Calculations on AgMg (space group R3̄m, No. 166) with EAM (force field) (remark: doubtful: it relaxed to a cell whose proportions differ from the given one's by over 8%) yield a min. optical phonon freq. at Γ (imag. as negative) of 91.78 cm^-1.

Calculations on AuMnVF6 (space group P42nm) with r²SCAN yield a max. atomic spin moment ms of 4.620 μB.

With GGA-PBE, we obtain for GeHfO₄ (space group Cmmm, No. 65) a bulk elastic modulus of 208 GPa. In the lab, GeHfO4 (I41/a) shows a bulk modulus of 242 GPa (high-pressure angle-dispersive powder X-ray diffraction).

Calculations on ordered Cd₂Sn₀.₅Si₀.₅O₄ (space group I4̄, No. 82) with HSE06@PBE yield a calculated band gap of 2.5 eV.

Calculations on rock-salt NbC (space group Fm-3m) (-2.4% biaxial strain in the (001) plane) with GGA-PBE yield a DOS near EF (about ±0.2 eV) of 0.343 states/eV per atom and a Fermi velocity averaged over the Fermi surface of 8.444 10⁵ m/s.

With r²SCAN, we obtain for a 2D sheet of Sb₂Se₂Te a cell parameter a of 4.125 Å, a mean nearest-neighbor separation of 2.912 Å and a thickness t measured between outermost atomic centres of 6.949 Å.

Calculations on Sc3BBi (space group Pm-3m) with GGA-PBEsol yield a DOS near EF (about ±0.2 eV) of 0.530 states/eV per atom.

Calculations on Ga₃PAsSb (space group P3m1, No. 156) (lattice parameters set to In₃PAsSb values) with GGA-PBEsol yield a mean nearest-neighbor separation of 2.598 Å and an average Ga-site bond length (4 nearest neighbors) of 2.672 Å.

Calculations on Sr₃Fe₂O₅ (space group Immm, No. 71) with r²SCAN yield a magnetic moment per atom of 0.0 μB/atom.

With r²SCAN, we obtain for ZrTl (space group P4/nmm, No. 129) (lattice parameters set to ZrAg values) a calculated band gap of 0.0 eV.

With GGA-PBE, we obtain for rutile germanium oxide a second-order elastic constant C33 of 475.7 GPa, a second-order elastic constant C44 of 127.5 GPa, a Poisson's ratio (Voigt–Reuss–Hill average) of 0.234, an isotropic aggregate VP of 7.803 km s⁻¹, a speed of sound (shear waves, polycrystal) of 4.600 km s⁻¹ and a ΘD (elastic) of 707.0 K. Experiment gives it a C33 of 599.4 GPa (rutile structure, 298 K), a C44 of 161.5 GPa (rutile structure, 298 K), a Poisson's ratio of 0.26 (tetragonal, isotropic average), a longitudinal speed of sound of 8.56 km/s (rutile, 298 K), a transverse speed of sound of 4.9 km/s (rutile, 298 K) and a Debye temperature of 870 K (tetragonal).

With PBE+D3(BJ), we obtain for ordered SnTiS₃.₅Se₀.₅ (space group P3m1, No. 156) a calculated band gap of 0.0 eV.

With PET-OMAD-S (machine-learned potential), we obtain for ordered Ta₀.₅Nb₀.₅Sb (space group Cm, No. 8) a min. optical phonon freq. at Γ (imag. as negative) of 75.84 cm^-1.

With GFN1-xTB (tight binding), we obtain for Ti₂CN (space group Pmmm, No. 47) (P4/mmm atomic arrangement) an average volume per atom of 10 Å3/atom.

Calculations on BaTi₂SnS₆ (space group P4/mmm, No. 123) (under 2 GPa pressure) with GGA-PBE yield a cell parameter a of 4.763 Å, a unit-cell parameter c of 9.450 Å, a D_calc of 4.214 g cm⁻³, a mean nearest-neighbor separation of 2.559 Å, a minimum distance from S to its nearest neighbors of 2.337 Å and a distance from sulfur to the furthest atom in its first coordination sphere of 2.387 Å.

Calculations on cinnabar-type mercuric telluride (-1% (0001) biaxial strain) with GGA-PBE (remark: without LO-TO splitting) yield a maximum zone-center phonon frequency (no LO-TO splitting) of 167 cm^-1. In experiments on HgTe (zinc blende, F-43m), the highest zone-centre phonon is 116 cm⁻¹ (film, 1.5 K, resonant Raman scattering).

With GGA-PBEsol, we obtain for Ti₂TaAl₃ (space group Pmmm, No. 47) (+3% (100) biaxial strain) a cell parameter a of 2.770 Å, a lattice constant b of 4.178 Å, a unit-cell parameter c of 8.649 Å, a D_calc of 5.934 g cm⁻³, a mean nearest-neighbor separation of 2.770 Å and a minimum distance from Ta to its nearest neighbors of 2.770 Å.

Calculations on MnCo3 (space group R-3m) (-1% biaxial strain in the (0001) plane) with GGA-PBEsol yield a magnetic moment per atom of 2.0 μB/atom. In the lab, unstrained Co0.75Mn0.25 (alloy, Fm-3m) shows a saturation moment per atom of 0.5 μB (magnetisation).

Calculations on SnCSi₂O₈ (space group C2, No. 5) (lattice parameters set to GeCSi₂O₈ values) with GGA-PBE yield a mean nearest-neighbor separation of 1.561 Å and an average Sn-site bond length (4 nearest neighbors) of 1.964 Å.

With MACE-MPA-0 (machine-learned potential), we obtain for tin(IV) nitride (space group I4̄3d, No. 220) a Voigt–Reuss–Hill shear modulus of 39.64 GPa, a VRH Young's modulus of 106.3 GPa, an energy relative to the P63/m phase of 23.89 meV/atom, a Poisson's ratio (Voigt–Reuss–Hill average) of 0.341, a Vickers hardness HV from an empirical formula of 5.986 GPa and an isotropic aggregate VP of 5.101 km s⁻¹. In the lab, Sn3N4 (γ, spinel, Fd-3m) shows a shear modulus of 64 GPa (nanoindentation) and a Vickers hardness of 11 GPa.

Calculations on TiMoS₄ (space group P2/m, No. 10) with PBE+D3(BJ) yield a formation enthalpy of -1.0 eV/atom.

Calculations on InCuH₂O₂ (space group P4̄m2, No. 115) (under 2 GPa pressure) with GGA-PBE yield a ΔV/V0 of -3.117 %.

Calculations on ordered Sn₀.₅Ge₀.₅O₂ (space group Pmn2₁, No. 31) (uniaxial [100] strain of +2%, laterally clamped) with PBE0@PBE yield a calculated band gap of 3.2 eV.

Calculations on TiNbGa2 (space group Pmmm) (-2.25% biaxial strain in the (001) plane, other dimensions held) with GGA-PBEsol yield a DOS near EF (about ±0.2 eV) of 0.470 states/eV per atom, a Fermi velocity averaged over the Fermi surface of 4.893 10⁵ m/s and a total energy per atom referenced to zero strain of 18.73 meV/atom.